Computed values

In the lab, SiO2 (amorphous) shows an electron affinity of 0.9 eV (298 K). Within DFT-PBEsol, the (110) surface of stishovite (SiO2) in P42/mnm (5.9 Å film) is found to have a conduction band minimum below the vacuum level of 4.08 eV.
Within DFT (r2SCAN), a free-standing 2D crystal of MgSn₂Ge₃O₆ (remark: doubtful) is found to have a conduction band minimum below the vacuum level of 2.63 eV.
A free-standing 2D crystal of GeSb₂Se₂Te₂ in R3m (thickness 1 layer) was studied in rVV10 (remark: doubtful), where its conduction band minimum below the vacuum level equals 4.19 eV.
In experiments on MoTe2 (P63/mmc), the electron affinity is 4.14 eV (film, 5.6 nm, UPS valence edge combined with the Tauc gap). A sheet of 2H-MoTe2 in P63/mmc (2 layers) was studied in HSE06@PBE, where its conduction band minimum below the vacuum level equals 3.51 eV.
Within PBE+D3(BJ)+SOC, a free-standing 2D crystal of Cd₂AsI in P3m1 (thickness of 3 layers) (remark: doubtful) is found to have a conduction band minimum below the vacuum level of 3.89 eV.
A (112̄0)-oriented surface of ordered NaCl₀.₅Br₀.₅ in R3̄m (film thickness 4.0 Å) was studied in DFT (r2SCAN), where its conduction band minimum below the vacuum level equals 1.67 eV.
A (001)-oriented surface of ordered Si₀.₅Ge₀.₅ in C2/m (10.2-Å-thick slab passivated with hydrogen) was studied in DFT-PBE, where its conduction band minimum below the vacuum level equals 3.66 eV.
Measurements on SnSe2 (P-3m1) find an electron affinity of 5.18 eV (n-type). A sheet of 1T-SnSe2 in P-3m1 (2 layers) was studied in DFT (LDA), where its conduction band minimum below the vacuum level equals 5.63 eV.
A free-standing 2D crystal of GeBi₂Te₄ in R3̄m (thickness of 2 layers) was studied in DFT (r2SCAN), where its conduction band minimum below the vacuum level equals 4.25 eV.
The (11-20) surface of Zn5Se4Te in R3m (4.0 Å film) was studied in DFT-PBEsol, where its conduction band minimum below the vacuum level equals 2.85 eV.
Within HSE03, a free-standing 2D crystal of Hf₂TiSnS₈ in Pm (thickness of 2 layers) (remark: doubtful) is found to have a conduction band minimum below the vacuum level of 5.67 eV.
When GaAs (F-43m) is measured, the electron affinity is 4.07 eV (p-type). A (101̄0)-oriented surface of wurtzite gallium monoarsenide (film thickness 13.8 Å) was studied in DFT (r2SCAN), where its conduction band minimum below the vacuum level equals 3.84 eV.
A neutral missing O atom in a sheet of H₂MnO₂ (35 atoms/cell) was studied in r2SCAN+rVV10 (remark: not the ground state; doubtful), where its conduction band minimum below the vacuum level equals 1.40 eV.
Within DFT (r2SCAN), a free-standing 2D crystal of LaOBiSeS is found to have a conduction band minimum below the vacuum level of 4.25 eV.
Within PBEsol+D3(BJ), a (112̄0)-oriented surface of wurtzite aluminum monophosphide in P6₃mc (film thickness 13.5 Å) is found to have a conduction band minimum below the vacuum level of 3.89 eV.
A (112̄0)-oriented surface of ordered InP₀.₅As₀.₅ in P3m1 (film thickness 6.4 Å) was studied in DFT-PBE, where its conduction band minimum below the vacuum level equals 4.16 eV.
Within PBE+D4, a (112̄0)-oriented surface of GaAlNP in P3m1 (film thickness 7.0 Å) is found to have a conduction band minimum below the vacuum level of 4.27 eV.
Within optB88-vdW, a free-standing 2D crystal of β-gallium monosulfide in P6₃/mmc (thickness of 2 layers) is found to have a conduction band minimum below the vacuum level of 3.89 eV.
The (11-20) surface of InAlAsP in P3m1 (8.2 Å film) was studied in DFT-PBEsol, where its conduction band minimum below the vacuum level equals 3.71 eV.
Experimentally, Ta2O5 (phase not stated) has an electron affinity of 3.3 eV. A (010)-oriented surface of ditantalum pentoxide (Ta₂O₅) in Cmmm (film thickness 13.1 Å) was studied in DFT-PBE, where its conduction band minimum below the vacuum level equals 4.61 eV.
The (110) surface of InBi in F-43m (11.8 Å film) was studied in DFT-PBEsol, where its conduction band minimum below the vacuum level equals 4.10 eV.
A free-standing 2D crystal of ordered Sb₂S₁.₅Te₁.₅ in Cm (thickness 1 layer) was studied in HSE06@PBE (remark: doubtful), where its conduction band minimum below the vacuum level equals 4.69 eV.
Within DFT-PBEsol, a (112̄0)-oriented surface of CdHg₂Se₃ in P3m1 (film thickness 8.7 Å) is found to have a conduction band minimum below the vacuum level of 4.66 eV.
A (100)-oriented surface of ordered Ga₀.₂Al₀.₈As in I4̄ (film thickness 13.5 Å) was studied in DFT-PBE, where its conduction band minimum below the vacuum level equals 4.35 eV.
A sheet of PbSb2Te4 in R-3m (1 layer) was studied in DFT (LDA), where its conduction band minimum below the vacuum level equals 4.61 eV.
A sheet of InGaS2 in P63mc (2 layers) was studied in DFT (LDA) (remark: doubtful), where its conduction band minimum below the vacuum level equals 5.26 eV.
The (010) surface of InGa2Al3As6 in Cm (18.3 Å film) was studied in DFT-PBEsol, where its conduction band minimum below the vacuum level equals 4.32 eV.
Within HSE06@PBE, a free-standing 2D crystal of BiSbSeTe₂ in R3m (thickness 1 layer) (remark: doubtful) is found to have a conduction band minimum below the vacuum level of 3.98 eV.
Experiment gives WS2 (R3m) an electron affinity of 3.62 eV (film, 1 layer, inverse photoemission with UPS). Within DFT (r2SCAN), a free-standing 2D crystal of tungsten(IV) sulfide (WS₂) in P6₃/mmc (thickness of 2 layers) is found to have a conduction band minimum below the vacuum level of 3.94 eV.
Substitutional Ge in a sheet of carbon (C) (1/32 substitution) was studied in hybrid DFT (HSE06) (remark: doubtful), where its conduction band minimum below the vacuum level equals 4.14 eV.
Within DFT-PBE, a (010)-oriented surface of GeSiN₂O in Cc (film thickness 11.3 Å) is found to have a conduction band minimum below the vacuum level of 4.08 eV.
Within r2SCAN+D3(BJ), a free-standing 2D crystal of ordered In₀.₅Ga₀.₅Se in P3̄m1 (thickness 1 layer) (remark: doubtful) is found to have a conduction band minimum below the vacuum level of 4.33 eV.